First-principles data

At the MACE-MPA-0 (machine-learned potential) level, PdKCsC$_2$ in P3m1 shows a shear modulus (VRH average) of 12.40 GPa, a Young's modulus (Voigt–Reuss–Hill average) of 32.90 GPa, an elastic stiffness c11 of 28.73 GPa, an elastic stiffness c12 of 16.91 GPa, an elastic stiffness c13 of 10.22 GPa and an elastic stiffness c33 of 239.2 GPa.

At the HSE06 hybrid DFT level, CsNbBr6 in R-3m shows a theoretical bandgap energy of 2.38 eV.

According to r2SCAN meta-GGA, Al$_2$ScSi in Cmcm has a theoretical bandgap energy of 0.00 eV.

According to DFT (PBEsol), LaTaSe4 in Cmc21 has a formation energy per atom of -1.11 eV/atom.

According to DFT-LDA, Pt$_3$PdTe$_4$ in C2/m has a N(E) within ~0.4 eV of E$_F$ of 0.534 states/eV per atom.

At the MACE-MPA-0 (machine-learned potential) level, Tl2SeSO5 in P1 (same cell size and shape as Cs2SeSO5) (remark: without LO-TO splitting) shows a highest-frequency Γ mode without LO–TO splitting of 961 cm⁻¹.

At the PBE0-1/3+SOC level, Zn$_3$Te$_2$Cl$_2$ in I2$_1$3 shows a mean atomic volume of 26.6 Å³ per atom.

According to RPA@r²SCAN, V2AlC in R-3m has a formation energy per atom of -0.45 eV/atom. Experiment gives V2AlC (P63/mmc) a formation enthalpy of -188.3 kJ/mol (298 K, from measured equilibrium temperature).